DFT results

crystal, space group, system, functional, remark, ω_max(Γ) [1/cm], experiment
Rb4Br2IClF4, Amm2, -, DFT (PBEsol), without LO-TO splitting, 341, -
MgZnAsI, R-3m, -, rVV10, without LO-TO splitting, 269, -
IrPt, Pmma, -, DFT (PBEsol), without LO-TO splitting, 192, -
Au2HgSnSSe3, Cm, -, DFT (r2SCAN), doubtful: this method may have relaxed the cell to another structure than the given one; without LO-TO splitting, 319, -
Zn5AgSi, P4/mmm, -, DFT (PBEsol), without LO-TO splitting, 283, -
SiGe4C, I-4m2, at 3 GPa, HISS, without LO-TO splitting, 611, -
Lu2CuAu, Fm-3m, in the Y2CuAu lattice, PET-OMat-S (machine-learned potential), without LO-TO splitting, 101, -
γ-InSe, R3m, -, r2SCAN+D3(BJ), without LO-TO splitting, 229, "highest zone-centre phonon = 227 cm⁻¹ (gamma (layered), Raman)"
Ti3Ru, Immm, -, DFT (r2SCAN), without LO-TO splitting, 283, -
TiIr7, Fm-3m, (001) in-plane biaxial strain of +1%, PET-OMat-S (machine-learned potential), without LO-TO splitting, 198, -
Y2Sc2AlN5, R3m, "[1-100] axis strained by +2%, remaining dimensions unchanged", hybrid DFT (HSE06), without LO-TO splitting, 672, -
Pb2ZnSnTe4, R-3m, -, DFT (PBEsol), without LO-TO splitting, 133, -